Calculated properties

Crystal	Space group	System	Functional	Remark	Result	experiment
Ge2SiCN4O2	P1	-	DFT-PBEsol	-	formation energy per atom -0.68 eV atom⁻¹	-
MoSSe₃Ta	P3m1, no. 156	S_Se⁰ defect (site 1 of 3), 24-atom cell, from the pure elements	DFT-PBE	doubtful: it includes the strain energy of another functional's geometry	E_form -0.65 eV	-
GeBi2Sb2Te7	P3m1	As substituting for Te (site 2 of 7), 1 in 21	rev-vdW-DF2	doubtful	energy of substitution 0.69 eV	-
ordered CsCl₀.₅Br₀.₅	R3̄m, no. 166	-	r2SCAN+SOC	-	electron effective mass 0.41 m_0	-
δ′-NbN	P63/mmc	-	PET-OMat-S (machine-learned potential)	-	average volume per atom 10.9 Å3/atom	volume = 10.55 Å³/atom (diffraction)
Ge₂PbSi	Pmn2₁, no. 31	Vac_Pb⁰ defect, 32-atom cell	DFT-r2SCAN	-	average nearest-neighbor outward relaxation at the defect site -0.364 Å; maximum host-atom displacement Δr_max 0.685 Å	-
fluorite CaF₂	-	(111) surface, 12.5 Å film	DFT-PBE	-	ionization potential (IP) 7.68 eV	CaF2 (Fm-3m): ionisation energy = 11.96 eV (printed as work function, Fermi energy plus half the gap)
WTiC2	R-3m	(10-10) surface, 5.2 Å film	MACE-MPA-0 (machine-learned potential)	-	surface energy per unit area 3.26 J/m^2	-
WMoSe2Te2	Cm	sheet, 1 layer	HSE06@PBE	-	conduction band minimum below the vacuum level 3.21 eV	-
Y₂AlSi₂ (yttrium aluminum silicide)	Immm, no. 71	(100) surface, 8.1 Å film	DFT-r2SCAN	doubtful: it includes the strain energy of another functional's geometry	surface energy per unit area 1.48 J/m^2	-
intermetallic FePt₄Ni₃	P4̄m2, no. 115	-	DFT (LDA)	-	cell length a 3.683 Å; cell length c 7.519 Å	-
Ca₂ClSb	P3m1, no. 156	-	DFT-PBEsol	-	average volume per atom 33.0 Å3/atom	-